Calculated properties

* tetragonal CsGaO2 (I-42d, #122): r2SCAN+rVV10 G-modulus 32 GPa, elastic modulus (E) 84 GPa
* hexagonal CoFeIn2GaO7 (P6_3mc, #186): r2SCAN+U G-modulus 66 GPa, elastic modulus (E) 176 GPa
* Mn2Sn (P63/mmc): r2SCAN G-modulus 30 GPa, elastic modulus (E) 78 GPa
* hexagonal ScNb3B8 (P6/mmm, #191): r2SCAN G-modulus 232 GPa, elastic modulus (E) 543 GPa
* hexagonal Fe2O3 (iron(III) oxide) (P-6m2, #187): r2SCAN+U G-modulus 21 GPa, elastic modulus (E) 59 GPa [experimental value: Fe2O3 (R-3c): Young's modulus = 228 GPa (298 K); Fe2O3 (α-Al2O3 type (trigonal), R-3c): shear modulus = 91.04 GPa (polycrystal, 298 K, resonance)]
* monoclinic LuScMn2Si2 (P2_1/c, #14): r2SCAN G-modulus 71 GPa, elastic modulus (E) 169 GPa
* Cd3IrO6 (P-31c): r2SCAN G-modulus 33 GPa, elastic modulus (E) 91 GPa
* trigonal BiI2F (P-3m1, #164): r2SCAN+rVV10 G-modulus 18 GPa, elastic modulus (E) 47 GPa